HISS run on SrCaPt2Ga (C2, No. 5) finished: volume = 22.6 Å³/atom
r2SCAN run on spinel Si3N4, +3% strain applied along the [111] axis finished: volume = 8.5 Å³/atom; vs measured: unstrained Si3N4 (P63/m): volume 10.39 Å³/atom (200 K, diffraction)
r2SCAN run on NiAs-type IrSn, +1% equibiaxial strain in (11-20) finished: volume = 19.5 Å³/atom; vs measured: unstrained IrSn (P63/mmc): volume 19.05 Å³/atom (diffraction)
r2SCAN run on SrP4 (P21/c, No. 14) finished: volume = 25.4 Å³/atom
mBEEF run on MgCN2 (R-3m, No. 166) finished: volume = 10.9 Å³/atom
PBEsol run on Zn2SiGeSb4 (I-4, No. 82) finished: volume = 27.6 Å³/atom
HSE06 run on tetragonal zircon BiVO4 (I41/amd), +1.5% biaxial strain in the (001) plane finished: volume = 14.6 Å³/atom; vs measured: unstrained BiVO4 (I41/amd): volume 14.63 Å³/atom (diffraction)
HSE06 run on SrCu2 (I41/amd) finished: volume = 23.1 Å³/atom
PET-OMat-S (machine-learned potential) run on CsZn4BiAs2 (P4/mmm) finished: volume = 26.3 Å³/atom
HSE06 run on LiICl2 (R-3m, No. 166) finished: volume = 39.0 Å³/atom
rVV10 run on ZrTe2 (R-3m, No. 166), -0.5% equibiaxial strain in (0001) finished: volume = 32.2 Å³/atom
TM run on CoIr7 (Fm-3m, No. 225) finished: volume = 13.8 Å³/atom
SevenNet-0 (machine-learned potential) run on Mg3N2 (P63/mmc), -0.75% biaxial strain in the (0001) plane finished: volume = 12.8 Å³/atom
PBEsol run on CaAg2O4 (I41/a) finished: volume = 12.5 Å³/atom
EAM (force field) run on Fe2PdAl3 (P-3m1, No. 164) finished: volume = 14.1 Å³/atom
HSE06 run on CaHOF (R3m, No. 160), +1.6% equibiaxial strain in (0001) finished: volume = 14.2 Å³/atom
r2SCAN run on Nb8AgPd3 (C2/m) finished: volume = 17.0 Å³/atom
SevenNet-l3i5 (machine-learned potential) run on MgFePt2 (P4/mmm, No. 123) (remark: doubtful: it relaxed to a cell whose proportions differ from the given one's by over 8%) finished: volume = 14.4 Å³/atom
r2SCAN run on TaNbAl6 (P4/mmm, No. 123) finished: volume = 16.6 Å³/atom
LDA run on GaAs (P42/mnm) finished: volume = 23.6 Å³/atom; vs measured: GaAs (F-43m): volume 22.59 Å³/atom (diffraction)
r2SCAN run on Ga2BP3 (Cmc21, No. 36), +0.75% strain applied along the [010] axis finished: volume = 17.0 Å³/atom
r2SCAN run on Cu3AsSe4 (P-43m, No. 215), pressurized to 1.5 GPa finished: volume = 21.0 Å³/atom
r2SCAN run on NiCN2 (P-6m2, No. 187) finished: volume = 9.9 Å³/atom; vs measured: NiCN2 (P63/mmc): volume 9.98 Å³/atom (293 K, diffraction)
PET-MAD-S 1.6 (machine-learned potential) run on TiWCu (P4/nmm, No. 129), +3.6% equibiaxial strain in (110) finished: volume = 15.3 Å³/atom